1. hexagonal PtZr$_{4}$C$_{3}$ (P6$_{3}$/mmc, hexagonal): r2SCAN meta-GGA calculated bandgap 0.00 eV
2. monoclinic Mg$_{3}$SiO (C2/c, monoclinic): HSE06 hybrid DFT calculated bandgap 1.11 eV
3. rynersonite (calcium metatantalate): HSE06 hybrid DFT calculated bandgap 5.11 eV [experiment: CaTa2O6 (phase not stated): band gap = 4.0 eV]
4. palmierite-type strontium orthovanadate: DD-RSH-CAM with spin-orbit coupling calculated bandgap 7.15 eV [experiment: band gap = 3.45 eV (powder, 295 K, UV-visible diffuse reflectance)]
5. tetragonal ordered CdTe$_{0.8}$Se$_{0.2}$ (I$\bar{4}$, tetragonal): r²SCAN+rVV10 calculated bandgap 0.79 eV [experiment: CdTe0.8Se0.2 (alloy, F-43m): band gap = 1.43 eV (photoluminescence)]
6. beta1-ZnNi (P4/mmm, tetragonal): r2SCAN meta-GGA calculated bandgap 0.00 eV
7. orthorhombic RhAlCaO$_{4}$ (Pnma, orthorhombic): HSE06 hybrid DFT calculated bandgap 3.37 eV
8. CdBe4Te5 (I-4m2): DD-r²SCANH with spin-orbit coupling calculated bandgap 2.55 eV
9. tetragonal TaCu$_{2}$AgTe$_{2}$S$_{2}$ (I$\bar{4}$m2, tetragonal): r2SCAN meta-GGA calculated bandgap 1.51 eV
10. monoclinic W$_{2}$O$_{9}$S (P2$_{1}$/c, monoclinic): HSE06+D3 calculated bandgap 2.79 eV
11. Ag2S3 (C2/c): HSE06 hybrid DFT calculated bandgap 1.46 eV
12. hexagonal Ti$_{36}$HfSi$_{17}$N$_{18}$ (P$\bar{6}$m2, hexagonal): DFT (PBEsol) calculated bandgap 0.00 eV
13. monoclinic indium monosulfide (Cm, monoclinic): HSE06 hybrid DFT calculated bandgap 0.92 eV [experiment: InS (orthorhombic, Pnnm): band gap = 2.11 eV (single crystal, 10 K, optical absorption)]
14. trigonal Cu$_{3}$Ba (P$\bar{3}$, trigonal): r2SCAN meta-GGA calculated bandgap 0.00 eV
15. orthorhombic Ag$_{2}$Sr$_{2}$SeSF$_{2}$ (Pmma, orthorhombic): DD-RSH-CAM with spin-orbit coupling calculated bandgap 2.93 eV
16. Mg19OsS20 (Pmmm): HSE06 hybrid DFT calculated bandgap 1.80 eV
17. Al2W3N6 (P63/mcm): DD-RSH-CAM with spin-orbit coupling calculated bandgap 0.83 eV
18. tetragonal Zr$_{3}$ScC$_{3}$N (P4/mmm, tetragonal): r2SCAN meta-GGA calculated bandgap 0.00 eV
19. orthorhombic aluminum antimonate (P2$_{1}$2$_{1}$2, orthorhombic): HSE06 hybrid DFT calculated bandgap 4.03 eV
20. CeTh7O16 (C2/m): DD-r²SCANH with spin-orbit coupling calculated bandgap 3.93 eV
21. orthorhombic yttrium hydride oxide (Pnma, orthorhombic): an optimally tuned hybrid with spin-orbit coupling calculated bandgap 5.01 eV [experiment: YHO (fcc): optical gap = 3.6 eV (film, direct allowed transitions, approximate value)]
22. trigonal Sc$_{4}$N$_{3}$H$_{3}$ (P$\bar{3}$m1, trigonal): HSE06 hybrid DFT calculated bandgap 1.04 eV
23. SrLaMgSbO6 (Pc): r2SCAN meta-GGA calculated bandgap 4.42 eV
24. tetragonal BeCu$_{2}$SiTe$_{4}$ (I$\bar{4}$2m, tetragonal): r²SCAN+rVV10 calculated bandgap 0.32 eV
25. Na2Zn5S6 (P-4m2): HSE06 hybrid DFT calculated bandgap 3.16 eV
26. rhombohedral Lu$_{4}$Ba$_{3}$O$_{9}$ (R3, rhombohedral): HSE06 hybrid DFT calculated bandgap 5.00 eV [experiment: band gap = 5.64 eV (powder, diffuse reflectance)]
27. tetragonal HfBaP$_{2}$ (I$\bar{4}$2d, tetragonal): r2SCAN meta-GGA calculated bandgap 1.43 eV
28. triclinic V$_{4}$Co$_{3}$CaO$_{12}$ (P1, triclinic): r²SCAN+U calculated bandgap 0.81 eV
29. cubic AlNiLu$_{2}$ (Fm$\bar{3}$m, cubic): r2SCAN meta-GGA calculated bandgap 0.00 eV
30. rhombohedral Ti$_{3}$AlZn$_{3}$YO$_{12}$ (R$\bar{3}$, rhombohedral): HSE06 hybrid DFT calculated bandgap 3.93 eV
31. orthorhombic Al$_{3}$LaC$_{3}$ (Pnma, orthorhombic): HSE06 hybrid DFT calculated bandgap 0.44 eV
32. monoclinic SbO$_{2}$(OH)·H$_{2}$O (Pc, monoclinic): HSE06 hybrid DFT calculated bandgap 4.22 eV